Simulation summary

Sn3Si (space group P3m1) by LAK -> atomic volume 33.0 A^3/atom
SnGe4SeTe4 (space group Cm), -3% biaxial strain in the (100) plane by rVV10 -> atomic volume 29.2 A^3/atom
ilmenite silver antimonate by DFT-LDA -> atomic volume 13.4 A^3/atom; vs experiment: AgSbO3 (Fd-3m): volume = 13.44 Å³/atom (298 K, diffraction)
Ag4SrP2 (space group R-3m) by MACE-MPA-0 (machine-learned potential) -> atomic volume 20.2 A^3/atom
Ag5NS4Cl2 (space group Amm2) by MACE-MPA-0 (machine-learned potential) -> atomic volume 21.4 A^3/atom
layered perovskite Sr2MoO4 (space group I4/mmm), uniaxially strained by +2.4% along [100] by DFT (PBEsol) -> atomic volume 14.0 A^3/atom
Nb3TaC4 (space group R-3m) by PET-OMat-S (machine-learned potential) -> atomic volume 11.4 A^3/atom
BaYAgCuO5 (space group P4mm), -1% biaxial strain in the (001) plane by PET-OMat-S (machine-learned potential) -> atomic volume 13.9 A^3/atom